According to PBE+D3(BJ), GaB$_7$N$_4$P$_4$ (Pmm2, No. 25) (at 3 GPa) has a lattice constant a of 5.868 Å, a lattice constant b of 6.134 Å, a lattice constant c of 5.102 Å, a density of 2.942 g/cm³, a mean distance to the nearest neighbour of 1.591 Å and a shortest distance from B to its first shell of neighbours of 1.437 Å.

At the GGA-PBEsol level, ordered Mg$_{0.5}$Zn$_{0.5}$O (P3m1, No. 156) (P3m1 order with 33% unlike pairs) shows a lattice constant a of 3.262 Å, a lattice constant c of 15.40 Å, a density of 4.272 g/cm³ and a mean distance to the nearest neighbour of 1.971 Å.

According to GGA-PBE, PdNi$_3$Si$_2$ (P$\bar{3}$m1, No. 164) (at 3 GPa) has a lattice constant a of 3.937 Å, a lattice constant c of 5.254 Å, a density of 7.973 g/cm³ and a mean distance to the nearest neighbour of 2.381 Å.

At the GGA-PBEsol level, Ti$_3$VO$_8$ (Cmmm, No. 65) shows a lattice constant a of 6.462 Å, a lattice constant b of 6.494 Å, a lattice constant c of 5.828 Å, a density of 4.380 g/cm³, a mean distance to the nearest neighbour of 1.925 Å and a shortest distance from Ti to its first shell of neighbours of 1.937 Å.

According to GGA-PBE, ordered ZnS$_{0.5}$Se$_{0.5}$ (P6$_3$mc, No. 186) has a lattice constant a of 3.950 Å, a lattice constant c of 12.95 Å, a density of 4.591 g/cm³ and a mean distance to the nearest neighbour of 2.388 Å.

According to DFT-LDA, CoVSe$_4$ (Cmmm, No. 65) (at 5 GPa) has a lattice constant a of 7.733 Å, a lattice constant b of 7.896 Å, a lattice constant c of 3.414 Å, a density of 6.783 g/cm³, a mean distance to the nearest neighbour of 2.298 Å and a shortest distance from Se to its first shell of neighbours of 2.281 Å.

At the GGA-PBE level, La$_2$Co$_2$Sn (Cmce, No. 64) shows a lattice constant a of 5.906 Å, a lattice constant b of 10.43 Å and a lattice constant c of 7.187 Å.

According to GGA-PBEsol, Sn3Pb3Si2 (Pmm2) has a lattice constant a of 4.408 Å, a lattice constant b of 4.503 Å, a lattice constant c of 13.22 Å, a density of 6.542 g/cm³, a mean distance to the nearest neighbour of 2.736 Å and a shortest distance from Pb to its first shell of neighbours of 2.708 Å.

At the PBE+U level, Ba$_2$Mn$_3$F$_{10}$ (C2/m, No. 12) shows a lattice constant a of 19.29 Å, a lattice constant b of 6.324 Å, a lattice constant c of 8.036 Å and a β of the conventional cell of 110.8 °.

According to GGA-PBEsol, Zr2CN (P4/mmm) (-3% uniaxial strain along [001]) has a lattice constant a of 3.281 Å, a lattice constant c of 4.473 Å, a density of 7.189 g/cm³, a mean distance to the nearest neighbour of 2.236 Å, a shortest distance from C to its first shell of neighbours of 2.236 Å and a longest distance from C to its first shell of neighbours of 2.320 Å.

According to GGA-PBEsol, CuFePt$_2$F$_{12}$ (P$\bar{1}$, No. 2) (-2.25% uniaxial strain along [100]) has a lattice constant a of 4.953 Å, a lattice constant b of 5.447 Å, a lattice constant c of 8.759 Å, a density of 6.083 g/cm³, a mean distance to the nearest neighbour of 1.955 Å and a mean transverse strain of 0.399 %.

At the GGA-PBEsol level, ordered Ta$_{0.5}$Nb$_{1.5}$Mo (P$\bar{3}$m1, No. 164) shows a lattice constant a of 4.566 Å, a lattice constant c of 5.532 Å, a density of 10.83 g/cm³, a mean distance to the nearest neighbour of 2.753 Å, a shortest distance from Nb to its first shell of neighbours of 2.747 Å and a longest distance from Nb to its first shell of neighbours of 2.805 Å.

According to r²SCAN, TiV$_2$NbSi$_8$ (Pmm2, No. 25) (+2% biaxial strain in the (001) plane) has a lattice constant a of 3.532 Å, a lattice constant b of 3.627 Å, a lattice constant c of 13.13 Å, a density of 4.616 g/cm³, a mean distance to the nearest neighbour of 2.508 Å and a shortest distance from Si to its first shell of neighbours of 2.402 Å.

Experimentally, V2O5 (alpha, orthorhombic layered, Pmmn) has a = 11.512, b = 4.371, c = 3.564 Å (Pmnm setting, X-ray diffraction, on the paper's own axes). Experimentally, unstrained V2O5 (Pmmn) has a density of 3.357 g/cm³. At the r²SCAN level, α-vanadium pentoxide (Pmmn, No. 59) (-1.2% biaxial strain in the (001) plane) shows a lattice constant a of 3.506 Å, a lattice constant b of 11.45 Å, a lattice constant c of 4.398 Å, a density of 3.421 g/cm³, a mean distance to the nearest neighbour of 1.691 Å and a shortest distance from V to its first shell of neighbours of 1.588 Å.

Measurements on Ta2O5 (phase not stated) find a density of 8.2 g/cm³ (given as specific gravity). At the r²SCAN level, tantalum pentoxide (Cmmm, No. 65) shows a lattice constant a of 3.845 Å, a lattice constant b of 13.06 Å, a lattice constant c of 3.865 Å, a density of 7.564 g/cm³, a mean distance to the nearest neighbour of 1.936 Å and a shortest distance from O to its first shell of neighbours of 1.903 Å.

At the GGA-PBEsol level, Si$_6$Ge$_5$Sn (P3m1, No. 156) shows a lattice constant a of 3.972 Å, a lattice constant c of 19.50 Å, a density of 4.054 g/cm³ and a mean distance to the nearest neighbour of 2.401 Å.

At the GGA-PBE level, TaNb$_3$C$_2$N$_2$ (Pmm2, No. 25) (-2.25% biaxial strain in the (100) plane) shows a lattice constant a of 3.100 Å, a lattice constant b of 5.333 Å, a lattice constant c of 5.143 Å, a density of 9.992 g/cm³, a mean distance to the nearest neighbour of 2.178 Å and a shortest distance from C to its first shell of neighbours of 2.177 Å.

According to GGA-PBE, Er2MnB4 (Ibam) has a lattice constant a of 8.019 Å, a lattice constant b of 10.11 Å and a lattice constant c of 5.164 Å.

According to rev-vdW-DF2, NbTa2ReS8 (P3m1) has a lattice constant a of 3.304 Å, a lattice constant c of 24.06 Å, a density of 6.554 g/cm³ and a mean distance to the nearest neighbour of 2.454 Å.

As measured, HfO2 (phase not stated) at ambient pressure has a density of 10 g/cm³. According to GGA-PBE, cotunnite hafnium oxide (Pnma, No. 62) (at 1.5 GPa) has a lattice constant a of 5.546 Å, a lattice constant b of 3.321 Å, a lattice constant c of 6.488 Å, a density of 11.70 g/cm³, a mean distance to the nearest neighbour of 2.142 Å and a shortest distance from O to its first shell of neighbours of 2.135 Å.

As measured, TiSi (Pnma) has a = 6.55, b = 3.64, c = 4.99 Å (published cell of synthetic TiSi, on the paper's own axes). As measured, unstrained TiSi (Pnma) has a density of 4.21 g/cm³ (X-ray). According to GGA-PBE, FeB-type titanium monosilicide (Pnma, No. 62) (+1% uniaxial strain along [001]) has a lattice constant a of 6.517 Å, a lattice constant b of 3.642 Å, a lattice constant c of 5.058 Å, a density of 4.202 g/cm³, a mean distance to the nearest neighbour of 2.497 Å and a shortest distance from Ti to its first shell of neighbours of 2.582 Å.

At the GGA-PBE level, Rb$_4$FeSbCl$_{12}$ (P4/mmm, No. 123) (-1% biaxial strain in the (001) plane) shows a lattice constant a of 7.189 Å, a lattice constant c of 10.73 Å, a density of 2.828 g/cm³, a mean distance to the nearest neighbour of 2.633 Å, a shortest distance from Cl to its first shell of neighbours of 2.410 Å and a longest distance from Cl to its first shell of neighbours of 2.434 Å.

At the GGA-PBEsol level, BST50 (P4/mmm, No. 123) shows a lattice constant a of 3.937 Å, a lattice constant c of 7.869 Å, a density of 5.674 g/cm³, a mean distance to the nearest neighbour of 2.119 Å, a shortest distance from Sr to its first shell of neighbours of 2.737 Å and a longest distance from Sr to its first shell of neighbours of 2.784 Å.

Experiment gives Ca5Ge3H (I4/mcm) a = 7.722, c = 14.66 Å. At the GGA-PBE level, Ca$_5$Ge$_3$H (I4/mcm, No. 140) shows a lattice constant a of 7.756 Å, a lattice constant c of 14.51 Å, a density of 3.191 g/cm³, a mean distance to the nearest neighbour of 2.576 Å, a shortest distance from Ge to its first shell of neighbours of 2.581 Å and a longest distance from Ge to its first shell of neighbours of 3.878 Å.

According to PBE+D3(BJ), VSSe (P$\bar{6}$m2, No. 187) (+1% biaxial strain in the (0001) plane) has a lattice constant a of 3.248 Å, a lattice constant c of 11.85 Å, a density of 4.971 g/cm³, a mean distance to the nearest neighbour of 2.421 Å, a shortest distance from S to its first shell of neighbours of 2.372 Å and a longest distance from S to its first shell of neighbours of 2.372 Å.

At the GGA-PBE level, Pt3Pb2TeS (R3m) shows a lattice constant a of 6.310 Å, a lattice constant c of 14.51 Å, a density of 11.54 g/cm³, a mean distance to the nearest neighbour of 2.563 Å, a shortest distance from S to its first shell of neighbours of 2.330 Å and a longest distance from S to its first shell of neighbours of 2.330 Å.

According to GGA-PBEsol, In2PbP2 (Cmcm) (-1.6% uniaxial strain along [100]) has a lattice constant a of 3.173 Å, a lattice constant b of 13.33 Å, a lattice constant c of 11.34 Å, a density of 6.909 g/cm³, a mean distance to the nearest neighbour of 2.568 Å and a shortest distance from In to its first shell of neighbours of 2.640 Å.

At the DFT-LDA level, SrNbO$_2$Se (P4/mmm, No. 123) (at 10 GPa) shows a lattice constant a of 3.973 Å, a lattice constant c of 4.938 Å, a density of 6.208 g/cm³, a mean distance to the nearest neighbour of 2.248 Å, a shortest distance from Nb to its first shell of neighbours of 1.987 Å and a longest distance from Nb to its first shell of neighbours of 1.987 Å.

Experimentally, unstrained Pd3P2S8 (P-3m1) has a = 6.836, c = 7.239 Å (diffraction). At the PBE+D3(BJ) level, Pd3P2S8 (P-3m1) (-1% biaxial strain in the (0001) plane) shows a lattice constant a of 6.722 Å, a lattice constant c of 7.312 Å, a density of 3.701 g/cm³, a mean distance to the nearest neighbour of 2.111 Å, a shortest distance from P to its first shell of neighbours of 1.915 Å and a longest distance from P to its first shell of neighbours of 2.124 Å.

In the lab, SrCuO2 (Cmcm) shows a = 3.577, b = 16.342, c = 3.918 Å (orthorhombic zigzag-chain, single crystal, Cmcm setting, on the paper's own axes) and a density of 5.32 g/cm³ (single crystal, X-ray density). According to GGA-PBE, orthorhombic SrCuO$_2$ has a lattice constant a of 3.650 Å, a lattice constant b of 16.20 Å, a lattice constant c of 3.993 Å, a density of 5.155 g/cm³, a mean distance to the nearest neighbour of 2.050 Å and a shortest distance from O to its first shell of neighbours of 1.905 Å.

At the GGA-PBE level, Pt3NiGe2Si2 (Pm) shows a lattice constant a of 5.660 Å, a lattice constant b of 3.594 Å, a lattice constant c of 6.043 Å, a density of 11.42 g/cm³, a mean distance to the nearest neighbour of 2.437 Å and a β of the conventional cell of 90.38 °.

At the GGA-PBE level, Y$_2$CoNi$_{11}$P$_7$ (Pm, No. 6) shows a lattice constant a of 9.027 Å, a lattice constant b of 3.672 Å, a lattice constant c of 9.030 Å and a β of the conventional cell of 119.9 °.